Simulation summary

orthorhombic K4CaNi3F12 (Cmmm) was studied in PBE+U, where its lattice constant a equals 8.319 Å, its lattice constant b equals 16.60 Å and its lattice constant c equals 4.207 Å.
Within MACE-MPA-0 (machine-learned potential), rhombohedral Hf5CP4 (R-3m) is found to have an elastic constant C44 of 109.8 GPa, a Poisson's ratio (Hill average) of 0.254, a longitudinal speed of sound in a polycrystal of 4.910 km/s, a transverse speed of sound in a polycrystal of 2.818 km/s and an elastic Debye temperature of 365.9 K.
Mn4GaAlP4 (C2/m) was studied in DFT-PBE, where its formation energy equals -0.23 eV/atom.
Al3N2Sb (P3m1) was studied in DFT (LDA), where its density of states within about 0.2 eV of the Fermi level equals 0.201 states/eV per atom.
monoclinic Sc2YAlN4 (Cm) was studied in DFT-PBE, where its volume equals 11.7 Å³/atom.
trigonal Fe3Co2Ni (P-3m1) ((0001) biaxial strain, ε = +1.5%) was studied in DFT-PBEsol, where its lattice constant a equals 4.016 Å, its lattice constant c equals 4.804 Å, its density equals 8.518 g/cm³, its mean distance to the nearest neighbour equals 2.400 Å, its shortest distance from Ni to its first shell of neighbours equals 2.402 Å and its longest distance from Ni to its first shell of neighbours equals 2.461 Å.
InGa7Se8 (P3m1) (+1.2% shear strain between [1-100] and [0001]) was studied in r2SCAN+rVV10, where its hole mass (harmonic mean over directions) equals 0.307 m_e.
Within DFT (LDA), trigonal Ni3Si5Bi (P3m1) (remark: doubtful: it includes the strain energy of another functional's geometry) is found to have a formation energy of -0.33 eV/atom.
rhombohedral ordered Mg0.5Zn0.5O (R-3m) was studied in DFT-PBEsol, where its energy relative to the C2/m structure equals 3.64 meV/atom.
Experiment gives unstrained HfS2 (P-3m1) an electronic permittivity of 6.3 (in the basal plane, FTIR micro-reflectance) and a refractive index of 2.49. Within PBE+D3(BJ), 1T-HfS2 (P-3m1) (+2.4% biaxial strain in the (0001) plane) is found to have a lowest optical phonon at the zone centre (negative if imaginary) of 145.2 cm⁻¹, a mean electronic relative permittivity of 8.445 and a long-wavelength refractive index (mean over directions) of 2.906.
Within PBE+D3(BJ), hexagonal MoReTe4 (P-6m2) is found to have a lattice constant a of 3.524 Å, a lattice constant c of 13.38 Å, a density of 9.145 g/cm³ and a mean distance to the nearest neighbour of 2.700 Å.
Within DFT-PBE, tetragonal MnCoPt3Pd3 (P-4m2) (with the lattice vectors of MnCoPt3Ni3) is found to have a density of states within about 0.2 eV of the Fermi level of 1.107 states/eV per atom, a spin polarisation near the Fermi level of -21.76 % and a largest spin moment on one atom of 3.556 μB.
Within WC, Au3Ag2Sn (C2/m) is found to have a calculated band gap of 0.00 eV.
tetragonal Sr2TiSnO6 (I4/m) (at p = 4 GPa) was studied in DFT-PBE (remark: without LO-TO splitting), where its highest zone-center phonon frequency equals 781 cm-1.
Within DFT-PBE, cubic KScTi2O6 (Fm-3m) is found to have a Poisson's ratio (Hill average) of 0.269, a longitudinal speed of sound in a polycrystal of 8.840 km/s, a transverse speed of sound in a polycrystal of 4.969 km/s and an elastic Debye temperature of 726.8 K.
GaBPSb (Pmm2) was studied in DFT-PBE, where its density equals 4.983 g/cm³, its mean distance to the nearest neighbour equals 2.169 Å, its lattice constant a equals 3.308 Å, its lattice constant b equals 3.929 Å, its lattice constant c equals 5.981 Å and its mean distance from the B site to its 4 nearest neighbours equals 2.158 Å.
Within DFT-PBEsol, tetragonal CrTiN2 (P4/mmm) (with the lattice vectors of CrZrN2) is found to have a calculated band gap of 0.00 eV.
In the lab, KAuC2N2 (R-3) shows a volume of 22.41 Å³/atom (diffraction). rhombohedral KAuC2N2 (R-3) was studied in DFT-PBE, where its volume equals 24.1 Å³/atom.
trigonal Ga3Sc2AlPN5 (P3) ((11-20) biaxial strain, ε = +1.5%) was studied in DFT-PBEsol, where its hole mass (harmonic mean over directions) equals 0.504 m_e, its energy relative to the unstrained cell equals 4.658 meV/atom and its mean in-plane stress, positive in tension equals 3.831 GPa.
Within DFT (LDA), B1 ZnO ((111) biaxial strain, ε = +1%) is found to have an energy relative to the unstrained cell of 1.902 meV/atom and a mean in-plane stress, positive in tension of 3.302 GPa.
cubic PbTiO3 (input space group Pmmm, No. 47) was studied in WC (remark: doubtful: it includes the strain energy of another functional's geometry), where its energy relative to the P4mm structure equals 15.33 meV/atom.
Within TPSS, orthorhombic AgIn2Sn2 (Fmm2) (at p = 4 GPa) is found to have a volume of 23.0 Å³/atom.
Within DFT-PBEsol, orthorhombic CsFeS2 (Immm) ((001) biaxial strain, ε = +1.5%) is found to have a largest spin moment on one atom of 2.782 μB.
Within PBE0@PBE, SnMgO2 (P4mm) is found to have a calculated band gap of 3.00 eV.